Computed values

PBEsol run on platinum cobalt oxide PtCoO₂ in R3̄m, (0001)-plane biaxial strain: +4.5%, cell clamped out of plane (remark: doubtful) finished: resistivity from phonons at 300 K (in the basal plane) = 3.889 μΩ cm, resistivity from phonons at 300 K (along c) = 6440 μΩ cm, electron-phonon coupling constant λ = 0.084, electrons' mean free path at 300 K = 37.00 nm [measured: unstrained PtCoO2 (R-3m): resistivity 1.82 μΩ cm (in the basal plane, 295 K, ion-beam-patterned bars); unstrained PtCoO2 (delafossite, R-3m): resistivity 2.1 μΩ cm (single crystal, in the basal plane, 295 K, four-probe a.c. transport)]